With mTASK, we obtain for SbO2 (I41/amd) a calculated band-gap energy of 0.00 eV. In experiments on SbO2 (phase not stated), the optical gap is 2.95 eV (UV spectroscopy).
Calculations on Ca3Au2Zn2Sb4 (P-3m1) with HSE06 yield an average DOS within approximately ±0.4 eV of the Fermi level of 0.078 states/eV per atom.
Calculations on ZrMnIrGe (F-43m) with PBEsol yield an average volume per atom of 14.6 Å³/atom.
With MACE-MPA-0 (machine-learned potential), we obtain for VCr2Mn3 (P4/mmm) (+1.12% shear strain between [001] and [110]) an E(ε) − E(0) of 0.379 meV atom⁻¹ and a shear stress τ of 0.918 GPa.
With HSE06, we obtain for Ba6MgPbO2 (Fm-3m) (-1% biaxial strain in the (001) plane) an average DOS within approximately ±0.2 eV of the Fermi level of 0.815 states/eV per atom, an E(ε) − E(0) of 0.691 meV atom⁻¹ and a mean in-plane normal stress in the tension-positive convention of -0.426 GPa.
With SevenNet-l3i5 (machine-learned potential), we obtain for RuPtNi4Si6 (Pmm2) (remark: doubtful: it relaxed to a cell whose proportions differ from the given one's by over 8%) a G_VRH of 56.48 GPa, a Young's modulus (Voigt–Reuss–Hill average) of 154.6 GPa, a Voigt-Reuss-Hill Poisson ratio ν_VRH of 0.369, a polycrystalline P-wave velocity of 5.849 km s⁻¹, a speed of sound (shear waves, polycrystal) of 2.666 km s⁻¹ and a Debye temperature from elastic constants of 388.8 K.
Calculations on MnFeNi4Ga2 (P4/mmm) with PBEsol yield a magnetic moment of 0.91 Bohr magnetons per atom.
Calculations on W5MoN6 (P3m1) with TASK yield an average DOS within approximately ±0.4 eV of the Fermi level of 0.616 states/eV per atom.
Calculations on Ca2RuCoSn4 (Amm2) ((001) biaxial strain, ε = +1.5%) with PBEsol (remark: doubtful) yield an average DOS within approximately ±0.2 eV of the Fermi level of 0.526 states/eV per atom.
With HSE12, we obtain for Co5PtCu (I4mm) (shear strain of +2.25% between the [110] and [001] directions) (remark: doubtful: the cells may be in different spin or electronic states, so their differences needn't come from the stated change) a magnetic moment of 1.45 Bohr magnetons per atom.
With PET-OMat-S (machine-learned potential), we obtain for Co (R-3m) an average volume per atom of 10.8 Å³/atom. Measurements on Co (Fm-3m) find a volume of 11.13 Å³/atom (diffraction).
With r2SCAN0, we obtain for Mo4TeS7 (R3m) a calculated minimum direct energy gap of 2.770 eV.
Calculations on In2GaAlN4 (Imm2) ((001) biaxial strain, ε = +2%) with SevenNet-l3i5 (machine-learned potential) yield an average volume per atom of 13.9 Å³/atom.
Calculations on C6Cl4O2 (P21/c) with HSE06+D3(BJ) (remark: doubtful) yield a hole effective mass mh* harmonically averaged over directions of 2.633 m0.
Calculations on WAg12 (Im-3) with PBEsol yield an average DOS within approximately ±0.4 eV of the Fermi level of 0.546 states/eV per atom.
With PET-OMat-S (machine-learned potential), we obtain for TaAg5Zn4 (P4/mmm) an average volume per atom of 16.5 Å³/atom.
With PET-OMat-S (machine-learned potential), we obtain for InTi4NiSe8 (F-43m) (same cell size and shape as InCr4NiSe8) a polycrystalline P-wave velocity of 4.599 km s⁻¹, a speed of sound (shear waves, polycrystal) of 2.141 km s⁻¹ and a Debye temperature from elastic constants of 258.4 K.
Calculations on D022 VPt3 (I4/mmm) with r²SCAN yield a magnetic moment of 0.26 Bohr magnetons per atom. In the lab, VPt3 (I4/mmm) shows a saturation moment per atom of 0.025 μB (4.2 K, high-field magnetization to 150 kOe).
With LDA, we obtain for Ca2LaPt2PdGa3 (Amm2) (at p = 9 GPa) an average DOS within approximately ±0.2 eV of the Fermi level of 0.537 states/eV per atom.
With HSE06, we obtain for SnHg3S4 (P-43m) ((001)-plane biaxial strain: +2%, cell clamped out of plane) (remark: doubtful) a hole effective mass mh* harmonically averaged over directions of 0.984 m0.
With PBEsol, we obtain for EuAg2Si2 (I4/mmm) ((110)-plane biaxial strain: +1.6%, cell clamped out of plane) a calculated band-gap energy of 0.00 eV.
With CAM-B3LYP+SOC, we obtain for Y4Al3N7 (R3m) a calculated band-gap energy of 4.06 eV.
With LDA, we obtain for Ce3ZnN (P4/mmm) (same cell size and shape as La3ZnN) an average DOS within approximately ±0.2 eV of the Fermi level of 3.445 states/eV per atom and a largest atomic spin magnetic moment of 0.001 Bohr magnetons.
With r²SCAN, we obtain for Cs2YBiS4 (P2/m) an average volume per atom of 30.0 Å³/atom.
With PBEsol, we obtain for MgZn7S4Se4 (P3m1) an average volume per atom of 21.1 Å³/atom.
Calculations on Li2Si3O7 (Pbcm) (+0.8% uniaxial deformation along [100]) with HSE06 yield an a of 6.036 Å, a b lattice parameter of 4.883 Å, a c of 19.66 Å, a mass per unit volume of 2.409 g/cm^3, an average distance from each atom to its closest neighbor of 1.658 Å and a minimum first-shell distance around O of 1.580 Å. When Li2Si3O7 (Pbcm) is measured, a = 5.997, b = 4.869, c = 19.648 Å (298 K, diffraction, on the paper's own axes).
With MACE-MPA-0 (machine-learned potential), we obtain for Mn3FeNi12 (Im-3m) a wavenumber of the lowest-lying optical phonon at the Brillouin zone centre (negative if imaginary) of 136.1 1/cm.
With HSE06, we obtain for Mg3ZnS4 (P-43m) a calculated minimum direct energy gap of 4.124 eV.
With HSE06, we obtain for PbTiAs2O8 (C2/m) ((010) biaxial strain, ε = +4.5%) a CBM effective mass of 1.30 m0.
With r2SCAN+rVV10, we obtain for B2Se3 (P3_121) a hole effective mass mh* harmonically averaged over directions of 1.650 m0.
Calculations on Na2MnSnSe4 (I-4) (-1.2% uniaxial deformation along [001]) with PBEsol yield a magnetic moment of 0.00 Bohr magnetons per atom.
Calculations on Ba2ZnHgO4 (P2/m) with SCAN+rVV10 yield an average volume per atom of 22.7 Å³/atom.